Calculated properties

formula, symmetry, case, observed, functional, remark, result
Ag7Ru, "I4/mmm, #139", -, -, DFT-PBEsol, -, longitudinal wave velocity of the polycrystalline aggregate 4.036 km s⁻¹; polycrystalline transverse sound velocity 1.806 km s⁻¹; Debye temperature from elastic constants 239.6 K
HfVSn2S8, P3m1, +0.5% biaxial strain in the (0001) plane, -, DFT (LDA), doubtful: the smearing may have much effect on the result, net magnetization 0.09 μB per atom
Cs2NaFeBr6, Fm-3m, -, -, mBEEF, not the ground state, net magnetization 0.50 μB per atom
Ba2UZnO6, Fm-3m, +1.5% biaxial strain in the (001) plane, "unstrained Ba2UZnO6 (Fm-3m): highest zone-centre phonon = 762 cm⁻¹ (powder, Raman)", DFT (r2SCAN), without LO-TO splitting, highest-frequency Γ mode without LO–TO splitting 736 cm⁻¹
Ag9NiTa2, "I4/mmm, #139", "I4/mmm-ordered, unlike-pair fraction 67%", -, DFT (r2SCAN), doubtful, electronic DOS in a window of about ±0.4 eV centered on the Fermi energy 0.832 states/eV per atom; energy per atom referenced to the P4/mmm atomic arrangement 21.30 meV/atom
SnZnO2, P21/m, at 10 GPa, -, HSE06@PBE, doubtful, calculated minimum direct energy gap 1.576 eV
Cs2La2OSe3, "P3m1, #156", -, -, DFT-PBEsol, doubtful: the cell is unstable against strain in DFT, elastic constant C11 42.66 GPa; elastic constant C12 55.80 GPa; elastic constant C13 21.77 GPa; elastic constant C33 67.92 GPa; elastic constant C44 16.09 GPa
Hf2FeIr3, Cmmm, -, -, DFT (r2SCAN), -, volume 15.8 Å³/atom
W2MoSe3STe2, P1, P1 order with 46% unlike pairs, -, r2SCAN+D3(BJ), doubtful, electron effective mass 0.61 m_0
InPt2Ti2, "P4/mbm, #127", -, -, DFT (r2SCAN), -, electronic DOS in a window of about ±0.2 eV centered on the Fermi energy 0.646 states/eV per atom
Cu2SiSe3, Cc, +2.25% biaxial strain in the (010) plane, -, DFT (r2SCAN), -, strain energy E_s 7.983 meV/atom; mean biaxial stress (tension positive) 2.783 GPa
MgO3Si post-perovskite, -, under biaxial strain of -1% in the (001) plane, "unstrained MgO3Si (clinoenstatite, P21/c): refractive index = 1.66 (at 589 nm)", hybrid DFT (HSE06), -, threshold energy for strong absorption (10 per micrometer) 8.706 eV; reflectance R at λ = 589 nm 6.796 %; optical constant n at 589 nm 1.705; extinction coefficient at 589 nm 0.000; optical constant n at 193 nm 1.831; extinction coefficient at 193 nm 0.000
Sc5Ni, C2/m, -, -, DFT (LDA), -, volume 19.5 Å³/atom
As4Ga7Sb3, "R3, #146", -, -, DFT-PBEsol, -, Voigt–Reuss–Hill shear modulus 36.98 GPa; E_Hill 92.17 GPa; elastic constant C11 115.8 GPa; elastic constant C12 36.31 GPa; elastic constant C13 29.35 GPa
CmS2, "P2_1/m, #11", "ε_[001] = -0.8%, uniaxial", -, DFT-PBEsol, -, "highest Γ-point phonon frequency of the simulation cell 305.1 cm⁻¹; max. atomic spin moment m_s 6.536 μ_B; strain energy E_s 0.547 meV/atom; σ (uniaxial, tension positive) -1.119 GPa"
C3SiTiW, "P3m1, #156", -, -, hybrid DFT (HSE06), -, calculated VBM–CBM gap 0.00 eV
CdPbSe2, "P3m1, #156", -, -, rSCAN, -, enthalpy of formation -0.57 eV per atom
Al2Fe3Si, "P-3m1, #164", -, -, DFT-PBEsol, -, "electronic DOS in a window of about ±0.2 eV centered on the Fermi energy 0.915 states/eV per atom; electron spin polarization in an energy window around E_F -34.98 %; max. atomic spin moment m_s 0.366 μ_B; magnetocrystalline anisotropy energy (MAE, easy axis positive) 0.000 meV/atom; MAE per unit volume (positive for easy-axis anisotropy) -0.005 MJ/m³; orbital moment m_orb of the most strongly magnetic element 0.018 μ_B"
ordered CoSi0.5Ge0.5, "Cm, #8", "under uniaxial strain of +1.6% in the [001] direction, other dimensions fixed", -, MACE-MPA-0 (machine-learned potential), -, "strain energy E_s 3.127 meV/atom; σ (uniaxial, tension positive) 4.895 GPa"
MnPSr, "P4/nmm, #129", pressurized to 4.5 GPa, -, DFT-PBEsol, -, electronic DOS in a window of about ±0.2 eV centered on the Fermi energy 0.591 states/eV per atom; electron spin polarization in an energy window around E_F -30.58 %; Voigt–Reuss–Hill shear modulus 37.29 GPa; E_Hill 93.72 GPa; elastic constant C11 147.5 GPa; elastic constant C12 70.92 GPa
Cu4MgMnZn2, "P4/mmm, #123", -, -, DFT (r2SCAN), -, cell parameter a 4.175 Å; c-axis lattice parameter 6.056 Å; calculated density 7.300 g/cm^3; avg. NN distance r_NN 2.566 Å; minimum first-shell distance around Mn 2.553 Å; longest Mn bond length in the first coordination shell 2.553 Å
BiCuInNi3, "P-6m2, #187", -, -, DFT (r2SCAN), -, calculated VBM–CBM gap 0.00 eV
Fe3NiPt2, "C2/m, #12", pressurized to 9 GPa, -, DFT-PBEsol, -, volume 12.2 Å³/atom
Cd6S3Se4Sn, "Cm, #8", in the unit cell of Pb6SnS3Se4, -, DFT-PBEsol, doubtful, electron effective mass 0.36 m_0